Simulation summary

Q: What does r2SCAN give for K2RuOsO6 (space group Fm-3m)?
A: The volume is 11.7 Å³/atom.

Task: estimate the PBE result for Li₃Cr₅Te₈ (space group R-3m, no. 166).
Answer: volume 23.5 Å³/atom

Q: What does rev-vdW-DF2 give for α-GeSe?
A: The net magnetic moment is 0.00 μB/atom.

Q: What does r2SCAN give for ThFeP₂ (space group Cccm, no. 66)?
A: The largest atomic moment is 2.40 μB, the magnetisation is 0.00 T, the size of the spin polarisation at Fermi level is 0.0 % and the lead of parallel spins over the best other order is -84.6 meV per magnetic atom.

Q: What does HSE06 give for NaCN (space group Imm2)?
A: The net magnetic moment is 0.00 μB/atom.

Q: What does a learned potential, which relaxed it where DFT didn't give for Al₂SnTe₄ (space group I422, no. 97)?
A: The volume, as a learned potential alone relaxes it is 30.14 Å³ per atom, the formation energy, as a learned potential alone relaxes it is -0.452 eV per atom and the energy above rivals, as a learned potential alone relaxes it is 43 meV per atom.

Task: estimate the r²SCANh result for AgCuAl₂S₄ (space group I-4, no. 82).
Answer: net magnetic moment 0.00 μB/atom

Q: What does vdW-DF-cx give for PtSnBr₈ (space group P2, no. 3)?
A: The density is 5.37 g/cm³.

Q: What does HSE06 give for BaCu₂Se₂ (space group I4/mcm, no. 140)?
A: The computed least direct gap is 1.24 eV.
Measurements on BaCu2Se2 (Pnma) find an optical gap of 1.8 eV (roughly, at room temperature, by optical transmission and diffuse reflectance, on a polycrystal).

Q: What does r²SCAN+rVV10 give for RbTi(CO₃)₂ (space group R-3m, no. 166)?
A: The volume is 12.5 Å³/atom.

Task: estimate the r²SCAN+rVV10 result for CuScP2Se6 (space group P-31c).
Answer: volume 23.2 Å³/atom

Task: estimate the r²SCAN+rVV10 result for RbBiMgMnO6 (space group P312).
Answer: bulk modulus 57 GPa

Task: estimate the r2SCAN result for Mg5Cu3Al (space group C222).
Answer: net magnetic moment 0.00 μB/atom

Q: What does r2SCAN give for EuAuIn₂ (space group Cmcm, no. 63)?
A: The volume is 24.5 Å³/atom.
As measured, it has a volume of 24.37 Å³/atom (diffraction).

Task: estimate the r²SCAN+rVV10 result for RaAgF₆ (space group P-1, no. 2).
Answer: net magnetic moment 0.00 μB/atom

Q: What does r²SCAN+rVV10 give for KSi₂O₄(OH) (space group P2₁2₁2₁, no. 19)?
A: The net magnetic moment is 0.00 μB/atom.